Formula  Space group  Case  measured  Method  Remark  Result
tetragonal BaNiSnTe₄  I-4  -  -  PET-OMat-S (machine-learned potential)  -  lowest optical phonon frequency at Γ (imaginary shown as negative) -25.52 cm⁻¹
trigonal ordered Ga₀.₂₅Al₀.₇₅N  P3m1  -1.6% axial strain in the [0001] direction  -  GGA-PBEsol  -  lowest optical phonon frequency at Γ (imaginary shown as negative) 132.2 cm⁻¹; orientationally averaged electronic relative permittivity εr,∞ 4.813; isotropically averaged refractive index n(λ → ∞) 2.194; birefringence (ne − no) 0.038
trigonal Ge₇C  P3m1  -  -  SevenNet-0 (machine-learned potential)  doubtful: it relaxed to a cell whose proportions differ from the given one's by over 8%  lowest optical phonon frequency at Γ (imaginary shown as negative) 38.11 cm⁻¹
orthorhombic CaMgAsBr  Pmm2  lattice fixed to that of CaMgAsI  -  GGA-PBEsol  -  lowest optical phonon frequency at Γ (imaginary shown as negative) -43.15 cm⁻¹
trigonal ordered AgCl₀.₂₅I₀.₇₅  P3m1  -  -  PBE+D3(BJ)  -  lowest optical phonon frequency at Γ (imaginary shown as negative) 18.14 cm⁻¹
zinc-blende GaAs  -  under biaxial strain of +2% in the (001) plane  -  SevenNet-0 (machine-learned potential)  -  lowest optical phonon frequency at Γ (imaginary shown as negative) 211.1 cm⁻¹
tetragonal Mg₂PdAg  P4/mmm  -  -  GGA-PBEsol  -  lowest optical phonon frequency at Γ (imaginary shown as negative) 101.5 cm⁻¹
delafossite CuInO₂  -  -  -  SevenNet-l3i5 (machine-learned potential)  -  lowest optical phonon frequency at Γ (imaginary shown as negative) 120.0 cm⁻¹
2H-WSe₂  -  under biaxial strain of +2% in the (0001) plane  -  GFN1-xTB (tight binding)  -  lowest optical phonon frequency at Γ (imaginary shown as negative) 21.22 cm⁻¹
ScCu2InO4  P-3m1  -  -  GGA-PBE  -  lowest optical phonon frequency at Γ (imaginary shown as negative) 43.68 cm⁻¹
tetragonal ordered ZnS₀.₅Se₀.₅  P-4m2  under biaxial strain of +1% in the (001) plane  -  GGA-PBE  -  lowest optical phonon frequency at Γ (imaginary shown as negative) 82.48 cm⁻¹; orientationally averaged electronic relative permittivity εr,∞ 6.634; isotropically averaged refractive index n(λ → ∞) 2.576
GeNBr  -  nanosheet, lattice fixed to that of TiNBr  -  PET-OMat-S (machine-learned potential)  -  lowest optical phonon frequency at Γ (imaginary shown as negative) 23.12 cm⁻¹
TiSe2  -  sheet, -1.5% biaxial strain in its plane  -  GFN1-xTB (tight binding)  -  lowest optical phonon frequency at Γ (imaginary shown as negative) 144.7 cm⁻¹
monoclinic ordered AlP₀.₂₅As₀.₂₅Sb₀.₅  Cm  under biaxial strain of +2% in the (100) plane  -  MACE-MPA-0+D3(BJ) (machine-learned potential)  -  lowest optical phonon frequency at Γ (imaginary shown as negative) 62.86 cm⁻¹
tetragonal ThGeO₄  I4₁/amd  -1% axial strain in the [100] direction  unstrained ThGeO4 (I41/amd): refractive index 1.954 (at 589 nm, along c, polarizing microscope)  r²SCAN  -  lowest optical phonon frequency at Γ (imaginary shown as negative) 101.0 cm⁻¹; orientationally averaged electronic relative permittivity εr,∞ 3.729; isotropically averaged refractive index n(λ → ∞) 1.931
tetragonal CGeSi₁₄  P-42m  -  -  GFN1-xTB (tight binding)  -  lowest optical phonon frequency at Γ (imaginary shown as negative) 93.68 cm⁻¹
cubic TiGeO₄  F-43m  -  -  GGA-PBE  -  lowest optical phonon frequency at Γ (imaginary shown as negative) -59.65 cm⁻¹; orientationally averaged electronic relative permittivity εr,∞ 2.655
tetragonal Pt₂Si  I4/mmm  -  -  MACE-MPA-0 (machine-learned potential)  doubtful  lowest optical phonon frequency at Γ (imaginary shown as negative) 150.8 cm⁻¹
tetragonal GeO₂  -  +1.5% axial strain in the [110] direction  -  rigid-ion Morse (force field)  -  lowest optical phonon frequency at Γ (imaginary shown as negative) 218.1 cm⁻¹
MgCdSe2  P3m1  -  -  LDA  -  lowest optical phonon frequency at Γ (imaginary shown as negative) 41.95 cm⁻¹
rhombohedral Mn₃SeO₆  R-3  -  -  CHGNet 0.3.0 (machine-learned potential)  -  lowest optical phonon frequency at Γ (imaginary shown as negative) 94.17 cm⁻¹
defect chalcopyrite ZnIn₂Se₄  -  under biaxial strain of +2.25% in the (001) plane  -  GGA-PBEsol  -  lowest optical phonon frequency at Γ (imaginary shown as negative) 65.72 cm⁻¹
tetragonal Ti₂Nb₂VN₅  I4mm  -  -  PET-OMat-S (machine-learned potential)  -  lowest optical phonon frequency at Γ (imaginary shown as negative) 53.05 cm⁻¹
Cu3Au-type Pt₃Sn  -  -  -  GGA-PBE  -  lowest optical phonon frequency at Γ (imaginary shown as negative) 82.64 cm⁻¹
TaW7  Cmmm  -  -  GFN1-xTB (tight binding)  -  lowest optical phonon frequency at Γ (imaginary shown as negative) 41.48 cm⁻¹
tetragonal ReMoO₆  P4mm  -  -  vdW-DF2  -  lowest optical phonon frequency at Γ (imaginary shown as negative) -40.34 cm⁻¹
CaSrO4  I422  +3% uniaxial strain along [001], other dimensions held  -  vdW-DF2  -  lowest optical phonon frequency at Γ (imaginary shown as negative) 154.4 cm⁻¹
orthorhombic HfSnO₄  Cmmm  +4.5% [010]/[001] shear strain  -  GGA-PBEsol  -  lowest optical phonon frequency at Γ (imaginary shown as negative) 118.4 cm⁻¹
Ba2FeTaO6  P4/mmm  -  -  PET-OMat-S (machine-learned potential)  -  lowest optical phonon frequency at Γ (imaginary shown as negative) 59.53 cm⁻¹
rhombohedral MgHgCu₃S₅  R3m  -  -  PET-OMat-S (machine-learned potential)  -  lowest optical phonon frequency at Γ (imaginary shown as negative) 30.20 cm⁻¹
HfTi5C3N3  Cm  -  -  PET-MAD-S 1.6 (machine-learned potential)  -  lowest optical phonon frequency at Γ (imaginary shown as negative) 144.7 cm⁻¹
Ta5TiC3N3  Imm2  -  -  PET-OMat-S (machine-learned potential)  -  lowest optical phonon frequency at Γ (imaginary shown as negative) 128.8 cm⁻¹